1. SrCa3SiGeO8 (C2, no. 5): r²SCAN+D3(BJ) average volume per atom 13.8 Å^3/atom
2. InAgAs2 (P2/m, no. 10): PET-OMat-S (machine-learned potential) average volume per atom 23.7 Å^3/atom
3. Ru3Rh2Al5 (P2/m, no. 10): MACE-MPA-0 (machine-learned potential) average volume per atom 13.6 Å^3/atom
4. VPd2Au (Fmmm, no. 69): PET-OMat-S (machine-learned potential) average volume per atom 15.4 Å^3/atom
5. MoRh6Si (P4/mmm, no. 123): r²SCAN+SOC average volume per atom 13.7 Å^3/atom
6. Si2CGe (P3m1, no. 156), +1.6% biaxial strain in the (0001) plane: DFT (LDA) average volume per atom 15.0 Å^3/atom
7. In2Ga3P3Se3 (Pmm2, no. 25): DFT (LDA) average volume per atom 23.1 Å^3/atom
8. FeO (Cmcm, no. 63): MACE-MPA-0 (machine-learned potential) (remark: doubtful) average volume per atom 13.0 Å^3/atom; vs measured: FeO (R-3m): volume 10.07 Å³/atom (8 K, diffraction)